Calculated properties

Y3Pt2Si3 (Cmcm), substitutional As on the Si site (9-fold site), 1 in 18 by HISS → density of states within about 0.4 eV of the Fermi level 0.213 states/eV per atom
YMnGe (Pnma), substitutional Zn on the Mn site, 1 in 8 by r2SCAN → density of states within about 0.4 eV of the Fermi level 0.559 states/eV per atom, spin polarisation near the Fermi level -5.72 %, net spin moment of the cell 2.756 μB, largest spin moment on one atom 3.692 μB
Rh3Sn7 (Im-3m) by r2SCAN → lattice constant a 9.415 Å
ordered Cd0.5Hg0.5Te (P2_1/c), nanosheet, 1 layer by LDA → hole mass (harmonic mean over directions) 0.601 m_e
FeBi2SnO6(010) slab (P2_1/c), 12.0 Å film by r2SCAN → largest spin moment on one atom 3.480 μB
B20 FeGe (P213) by PBEsol → magnetic moment 0.51 μB per atom; vs experimental value: saturation moment per atom = 0.5 μB (cubic B20)
GaBPSb (Cm), substitutional Si on the Sb site (site 3 of 3), 1 in 6 by HSE06 → density of states within about 0.4 eV of the Fermi level 0.059 states/eV per atom
ZrSnPtS6 (Cm) by HSE03 → calculated smallest direct gap 2.014 eV, hole mass (harmonic mean over directions) 0.827 m_e
Pt2Ga2Al(10-10) slab (P-3m1), 11.0 Å film by rev-vdW-DF2 → density of states within about 0.2 eV of the Fermi level 0.336 states/eV per atom
Sc6ZnAl5 (Cmmm), neutral N interstitial, 36-atom cell, from the pure elements by GAM (remark: doubtful: it includes the strain energy of another functional's geometry) → formation energy -0.94 eV
IrPd2AgO6 (R3) by MS1 → formation energy -0.40 eV per atom
Sc2Rh4ZnSn(10-10) slab (R-3m), 6.4 Å film by PBEsol → surface energy 2.04 J/m²